Compound & Space group & Case & Method & Remark & Calculated energy band gap [eV] & expt. \\
\hline
Cu$_{2}$CoBaO$_{4}$ & P4/mmm & - & HSE06 & doubtful: the cells may be in different spin or electronic states, so their differences needn't come from the stated change & 0.0 & - \\
LaInO$_{3}$ (lanthanum indate) & P6$_{3}$/mmc & - & LDA & - & 2.2 & - \\
chalcopyrite-type CuPN$_{2}$ & - & - & r²SCANh & - & 3.0 & - \\
IrSnTe & P21/c & -3% biaxial strain in the (001) plane & HSE06 & - & 0.4 & - \\
Zn$_{2}$HgBeS$_{4}$ & R3m & uniaxial strain ∥ [1$\bar{1}$00]: +1.5% & HSE06 & - & 2.0 & - \\
CdZnMg$_{2}$Te$_{4}$ & I$\bar{4}$ & - & DSH & - & 3.0 & - \\
TaMnIrNi & Pmmm & - & PBEsol & - & 0.0 & - \\
Cd$_{2}$MgS$_{3}$ & P3m1 & - & WC & - & 1.4 & - \\
GaAl$_{2}$Lu$_{2}$N$_{5}$ & R$\bar{3}$m & uniaxial strain ∥ [1$\bar{1}$00]: -3.6% & HSE06 & - & 2.0 & - \\
GeSe (germanium selenide) & R$\bar{3}$m & - & HSEsol & - & 0.2 & GeSe (Pnma): band gap = 1.0 eV (single crystal, optical absorption) \\
Mo$_{4}$HfTa & P$\bar{3}$m1 & in the TaNbMo$_{4}$ lattice & rSCAN & - & 0.0 & - \\
Hf3ZrRh2 & P4mm & - & mBEEF & - & 0.0 & - \\
Ruddlesden-Popper Zn$_{2}$K$_{3}$F$_{7}$ & - & - & PBE0 & - & 7.4 & - \\
CaH4O2Br2 & C2/m & - & AM05 & - & 4.9 & - \\
ordered InTe$_{0.5}$S$_{0.5}$ & Pmn2$_{1}$ & - & PBEsol & - & 0.6 & - \\
RuBa$_{2}$ & P6$_{3}$mc & - & r²SCAN & - & 0.0 & - \\
AlGa$_{5}$N$_{2}$P$_{4}$ & P3m1 & - & LDA & - & 0.0 & - \\
CuBC$_{4}$N$_{4}$ (copper(I) tetracyanoborate) & P$\bar{4}$3m & ε$_{biax}$ = -2.4% in the (111) plane & N12 & - & 3.4 & - \\
ordered Mo$_{0.5}$W$_{0.5}$Au$_{4}$ & Cmmm & - & HSE06 & - & 0.0 & - \\
Al$_{2}$Ga$_{5}$P$_{3}$Sb$_{4}$ & R3m & under 6 GPa & r²SCAN & - & 0.0 & - \\
SnTlScBr$_{6}$ & P312 & - & SCAN0 & - & 4.5 & - \\
Zn2STe & R3m & +3% biaxial strain in the (10-10) plane & GLLB-SC & - & 0.5 & unstrained ZnS0.5Te0.5 (alloy): band gap = 2.36 eV \\
Cu$_{5}$Ir & R32 & - & PBEsol & - & 0.0 & - \\
NbNi2 & P6/mmm & on the lattice of MoNi2 & BEEF-vdW & - & 0.0 & - \\